Pd8AlSe2 (space group C2/m) | r²SCAN | ΔEf -0.35 eV per atom
rhombohedral Y3NbFe8 (space group R3m) | r²SCAN | Y 4d orbital occupancy per atom 2.4 | occupied Y 4d band centre relative to EF -2.06 eV | Nb 4d orbital occupancy per atom 4.2 | occupied Nb 4d band centre relative to EF -2.29 eV | Fe 3d orbital occupancy per atom 6.7 | occupied Fe 3d band centre relative to EF -2.35 eV
orthorhombic Y2Zn2GeSi (space group Pmmn) | r²SCAN | product of resistivity and electron mean free path along the least favourable axis 20.9 ×10⁻¹⁶ Ω m²
monoclinic CsAu(IO3)4 (space group C2) | r²SCAN | electron effective mass in a direction tilted 6 degrees from the a axis 2.5 mₑ | electron m* at 6° relative to the a–b plane normal 16 mₑ | effective mass of electrons along the crystallographic b axis 19 mₑ
orthorhombic TaNbV2Ni2 (space group Amm2) | r²SCAN | elastic stiffness constant C11 377 GPa | elastic stiffness constant C12 145 GPa | elastic stiffness constant C13 154 GPa | elastic stiffness constant C22 343 GPa | elastic stiffness constant C23 152 GPa | elastic stiffness constant C33 323 GPa
tetragonal CaLa4Zn5 (space group P4/mmm) | r²SCAN | bare intraband plasma frequency ħω_p 3.69 eV | lowest principal unscreened plasma frequency 3.24 eV | lowest plasmon frequency 11.65 eV | quasi-static Q_LSPR (−ε1/ε2) at 633 nm 0.29 | αs (opaque sample) 36 % | VLT (10 nm film) 23 %
tetragonal TaNi9Ga2 (space group P4/mmm) | r²SCAN | total magnetic moment per atom 0.07 μ_B/atom
cubic Li4Ag3CaF12 (space group Im-3) | r²SCAN | μ0M 0.16 T
tetragonal MoCrIr6 (space group P4/mmm) | r²SCAN | optical dielectric constant (real part, 633 nm) 1.7 | imaginary part of the dielectric function at 633 nm 44
Cs2TcI4Br2 (space group C2/m) | r2SCAN+rVV10 | average QTAIM atomic volume of Cs 38.1 Å3 | average QTAIM atomic volume of Tc 15.3 Å3 | average QTAIM atomic volume of I 46.3 Å3 | average QTAIM atomic volume of Br 36.7 Å3
orthorhombic YF3 (space group Pnma) | HSE06 | calculated direct band gap 10.26 eV | calculated band gap including spin-orbit coupling 10.26 eV
triclinic K2AgSnF8 (space group P-1) | r²SCAN | electron DOS effective mass 21 mₑ | CB effective density of states at 300 K 2.3e+21 cm^-3 | E(next same-spin CB) − E(lowest CB) 3.04 eV | effective hole mass for density of states calculations 17 mₑ | valence band effective density of states Nv at 300 K 1.8e+21 cm^-3 | valence-band separation Ev1 − Ev2 within the VBM spin channel 0.60 eV
CsZn2In2F7 (space group R32) | r²SCAN | mh* (ab plane) 0.54 mₑ | c-axis hole effective mass 1.9 mₑ
orthorhombic CsBaHgF6 (space group Imma) | HSE06 | calculated electronic band gap 2.26 eV
tetragonal Hf4ZrRh5 (space group P4/mmm) | r²SCAN | Hf 5d contribution to N(EF) in states per eV per Hf atom 0.62 | Zr 4d contribution to N(EF) in states per eV per Zr atom 1.35 | Rh 4d contribution to N(EF) in states per eV per Rh atom 0.59
BaCaSnBr6 (space group P42nm) | r2SCAN+rVV10 | energy above the hull (EAH) 83 meV/atom | atomization energy per atom 3.68 eV per atom | density ρ 3.79 g/cc | heat of formation with spin-orbit effects included -1.806 eV per atom
orthorhombic Mg2Zr3NiIr2Al (space group Amm2) | r²SCAN | calculated band gap including spin-orbit coupling 0.00 eV
orthorhombic HfNBr (space group Pmmn) | r2SCAN+rVV10 | B0 46 GPa
monoclinic La3IrPt (space group C2/m) | r²SCAN | shear modulus 17.7 GPa | Young's modulus E 48.1 GPa | Poisson ratio 0.36 | density ρ 8.59 g/cc | bulk modulus of elasticity 54.6 GPa | universal anisotropy index A^U 0.36
tetragonal Y3ZrIr4 (space group P4/mmm) | r²SCAN | product of resistivity and electron mean free path along the least favourable axis 27.0 ×10⁻¹⁶ Ω m²
Ba2SrSn2 (space group P4/mbm) | r²SCAN | ΔEf -0.72 eV per atom
PdAsS (space group Pmn21) | r²SCAN | cell volume per atom 18.5 Å³/atom; vs observed: PdAsS (P213): volume 17.56 Å³/atom (diffraction)
DyTc2 (space group P63/mmc) | r²SCAN | ε″ (interband, 3 eV) 18 | ε″ (interband, 5 eV) 7.9
tetragonal Ca3Pd2Au (space group P4/mmm) | r²SCAN | hyperbolic bandwidth 0.00 eV | ⟨ε2^inter⟩ (800–2500 nm) 35